At the hybrid DFT (HSE06) level, Si2H12B2N2 (P21/c) shows a calculated lowest direct bandgap of 5.301 eV.
According to HSE12, C6H9N3S2 (P21) (+1.2% biaxial strain parallel to (001)) has a calculated lowest direct bandgap of 3.226 eV and a hole effective mass (harmonic mean over directions) of 2.743 mₑ.
At the hybrid DFT (HSE06) level, Na3K2Br5 (C2/m) shows a calculated lowest direct bandgap of 5.066 eV.
Measurements on Be3N2 (Ia-3) find a band gap of 3.8 eV (film, ellipsometry). At the DD-r²SCANH level, Be3N2 (P63/mmc) (+3% biaxial strain in the (0001) plane) shows a calculated lowest direct bandgap of 6.762 eV.
According to DFT (r2SCAN), SiSb4Te7 (P-3m1) (+2.4% biaxial (0001) strain at constant perpendicular cell length) has a calculated lowest direct bandgap of 0.423 eV.
At the hybrid DFT (HSE06) level, Al4GaInSc6N12 (Cm) shows a calculated lowest direct bandgap of 3.625 eV.
At the DFT (r2SCAN) level, Cu4HF3 (Pm-3m) shows a calculated lowest direct bandgap of 0.395 eV.
At the GW (G0W0@r²SCAN) level, Al10MgO16 (R3m) shows a calculated lowest direct bandgap of 7.734 eV.
At the hybrid DFT (HSE06) level, wolframite-type scandium orthotantalate shows a calculated lowest direct bandgap of 5.760 eV.
According to rVV10, C16H4Cl4N4 (P-1) (under 1.5 GPa) has a calculated lowest direct bandgap of 1.544 eV.
At the HSEsol level, Si4Ge3Sn (Cmm2) shows a calculated lowest direct bandgap of 0.552 eV and a median optical excitation energy of 4.008 eV.
In the lab, Ta2O5 (Amm2) shows a band gap of 4.0 eV (powder, diffuse reflectance). According to vdW-DF3-opt1, Ta2O5 (Cmmm) has a calculated lowest direct bandgap of 2.824 eV.
At the evGW0@r²SCAN level, CdMgS2 (P3m1) (at the lattice parameters of MgZnS2) shows a calculated lowest direct bandgap of 3.995 eV.
At the hybrid DFT (HSE06) level, Ba4Hf3S10 (I4/mmm) (+2.4% shear strain between [100] and [001]) shows a calculated lowest direct bandgap of 1.744 eV.
At the DFT (PBEsol) level, ZrHfIn2F10 (Cm) (at the lattice parameters of In2ZrTiF10) shows a calculated lowest direct bandgap of 3.205 eV.
According to PBE0, BiIn2LaSe4 (P2/m) (+2.4% biaxial (010) strain at constant perpendicular cell length) has a calculated lowest direct bandgap of 1.870 eV and a median optical excitation energy of 4.170 eV.
According to WC, y-YPS (+2% biaxial strain parallel to (001)) has a calculated lowest direct bandgap of 5.251 eV.
According to GW (G0W0@PBE), a sheet of TiHf3S8 has a calculated lowest direct bandgap of 2.385 eV.
As measured, unstrained CaO (NaCl type, Fm-3m) has a smallest direct gap of 6.88 eV (single crystal, 2 K, direct gap at X point). According to DFT (PBEsol), lime (CaO) (-3.6% biaxial (110) strain at constant perpendicular cell length) has a calculated lowest direct bandgap of 3.724 eV.
At the HSE12 level, PtTlAsO6 (P312) shows a calculated lowest direct bandgap of 2.510 eV.
According to evGW0@r²SCAN, SnIBr2 (C2/m) (-1% biaxial strain parallel to (001)) has a calculated lowest direct bandgap of 4.577 eV.
At the B3LYP+SOC level, Pb2TiSnO6 (Pmm2) (on the lattice of Ba2TiSnO6) shows a calculated lowest direct bandgap of 3.638 eV.
At the AM05 level, ZrCaN2 (R-3m) shows a calculated lowest direct bandgap of 0.993 eV.
According to hybrid DFT (HSE06), InGa2Al3As6 (P3m1) has a calculated lowest direct bandgap of 1.133 eV.
Experiment gives LaBr3 (P63/m) a band gap of 5.9 eV. According to HSE12, lanthanum tribromide (LaBr3) (R-3) has a calculated lowest direct bandgap of 5.830 eV and a hole effective mass (harmonic mean over directions) of 1.530 mₑ.
According to r²SCAN+rVV10, CsInBiH (P3m1) (+2% biaxial strain in the (0001) plane) (remark: doubtful) has a calculated lowest direct bandgap of 0.158 eV.
According to hybrid DFT (HSE06), SnC2N4 (Pn-3m) has a calculated lowest direct bandgap of 5.177 eV.
According to HSEsol, In2Ag2STe3 (C2) (under 6 GPa) has a calculated lowest direct bandgap of 1.348 eV.
At the hybrid DFT (HSE06) level, HgZn5STe3Se2 (Pm) shows a calculated lowest direct bandgap of 1.237 eV.
According to hybrid DFT (HSE06), AgPS (Pnma) has a calculated lowest direct bandgap of 1.033 eV.
At the hybrid DFT (HSE06) level, ZnCd2S2Se (I4mm) shows a calculated lowest direct bandgap of 1.653 eV.
At the DFT (r2SCAN) level, tellurium(VI) fluoride (TeF6) (Im-3m) (under 6 GPa) shows a calculated lowest direct bandgap of 5.941 eV.